Computed values

Crystal & Symmetry & System & experimental value & Functional & Result \\
\hline
copper(I) tetrabromoaluminate & I-4 & in the CuGaBr4 lattice & unstrained CuAlBr4 (P-42c): optical gap 4.39 eV (powder, diffuse reflectance onset) & HSE06 hybrid DFT & calculated smallest direct gap 4.223 eV; G_Hill 4.86 GPa; VRH Young's modulus 11.15 GPa; C11 9.81 GPa; C12 -0.65 GPa; C13 5.20 GPa \\
Ti6CrWFe4 & I4/mmm & - & - & r2SCAN meta-GGA & D_calc 7.672 g/cm3; avg. NN distance r_NN 2.579 angstrom; unit-cell edge length a 4.204 angstrom; length of lattice vector c 18.28 angstrom; average nearest-neighbor distance at the 14-coordinate Cr site 2.816 angstrom \\
Cs6OSe2 & P-3m1 & at a pressure of 0.5 GPa & - & HSE06 hybrid DFT & atomic volume 38.1 A^3/atom \\
TiVN2 & R-3m & -2.25% isotropic strain within the (0001) plane & - & PET-OMat-S (machine-learned potential) & strain energy 14.08 meV per atom; ⟨σ_∥⟩ (tension positive) -11.01 GPa \\